formula & symmetry & system & functional & cell volume per atom [Å3/atom] & measured \\
\hline
germanium carbide & P6₃/mmc & - & r2SCAN+D3(BJ) & 17.8 & - \\
CdMnTe₂ & Cm & - & PBE & 33.9 & - \\
SnGe3Se4 & Pm & - & rev-vdW-DF2 & 24.5 & - \\
wurtzite InN & P63mc & - & PBEsol & 15.4 & volume 15.39 Å³/atom (diffraction) \\
ordered K₀.₅Li₀.₅HTe & Pm & -0.8% [001] uniaxial strain & PBE & 28.8 & - \\
Zn2HfSiO6 & R3 & at 4 GPa & r2SCAN & 9.8 & - \\
Ti2W2Cu & Cm & +2% uniaxial strain along [010] & PBEsol & 15.1 & - \\
hexagonal boron nitride & - & +2% [112̄0] uniaxial strain & GFN1-xTB (tight binding) & 9.3 & unstrained BN (P63/mmc): volume 9.04 Å³/atom (diffraction) \\
L12 FeNi3 & Pm-3m & +0.5% uniaxial strain along [001] & r2SCAN & 10.9 & unstrained FeNi3 (Pm-3m): volume 11.14 Å³/atom (diffraction) \\
Sn₂Pb₅Si & P3m1 & - & PET-OMat-S (machine-learned potential) & 38.4 & - \\
half-Heusler ScPdSb & F4̄3m & - & PBE & 21.6 & - \\
HfSiC₂ & P3m1 & - & SevenNet-0 (machine-learned potential) & 13.0 & - \\
HfZrSe2Te2 & Pm & -1% uniaxial strain along [010] & PBE+D3(BJ) & 26.3 & - \\
SiSn & P63mc & - & LDA & 26.7 & - \\
ordered PtS₀.₂Se₁.₂Te₀.₆ & P3m1 & - & r2SCAN+D3(BJ) & 21.9 & - \\
ordered Ba₀.₂₅Sr₀.₂₅Ca₀.₅TiO₃ & I4/mmm & biaxial ε∥ = +2%, (001) plane & CHGNet 0.3.0 (machine-learned potential) & 12.5 & - \\
HfCoSiGe & Pm & - & PBEsol & 15.0 & - \\
Fe2GeS4 & Fd-3m & -0.8% biaxial strain in the (001) plane & PBEsol & 15.8 & - \\
Ga3AlN4 & Pmc21 & -3% uniaxial strain along [100] & PET-OMAD-S (machine-learned potential) & 11.0 & - \\
InBNP & P6̄m2 & - & rev-vdW-DF2 & 17.6 & - \\
Hf₃Cu₄Ge₂ & P6̄2m & +1.2% [112̄0] uniaxial strain & r2SCAN & 15.4 & - \\
WSn₃S₈ & R3̄m & biaxial ε∥ = -2.4%, (0001) plane & PET-OMAD-S (machine-learned potential) & 22.2 & - \\
Na₃Ag₂F₅ & Immm & - & PET-MAD-S 1.6 (machine-learned potential) & 13.5 & - \\
Ru4Pb3Si & R3 & - & LAK & 18.6 & - \\
CaCu5-type LaCo₅ & - & -1.5% [11̄00] uniaxial strain & PBEsol & 13.7 & unstrained LaCo5 (P6/mmm): volume 14.96 Å³/atom (diffraction) \\
SnSi7C8 & Pm & -1.5% biaxial strain in the (001) plane & PET-OMAD-S (machine-learned potential) & 10.7 & - \\
ordered CdSe₀.₂₅Te₀.₇₅ & R3m & - & AM05 & 32.7 & - \\
Ti₂Nb₅ & C2/m & biaxial ε∥ = +2%, (001) plane & PBE & 18.2 & - \\
AgIn & P3̄m1 & - & PBE & 22.0 & - \\
Ba₂LaAg₅S₆ & C2/m & biaxial ε∥ = +2.4%, (001) plane & CHGNet 0.3.0 (machine-learned potential) & 25.2 & unstrained Ba2LaAg5S6 (C2/m): volume 23.47 Å³/atom (diffraction) \\
ordered GeSe₀.₈₇₅Te₀.₁₂₅ & C2/m & - & PET-OMAD-S (machine-learned potential) & 22.0 & - \\
zirconium mononitride & P6₃/mmc & - & r2SCAN & 12.6 & ZrN (Fm-3m): volume 11.99 Å³/atom (diffraction) \\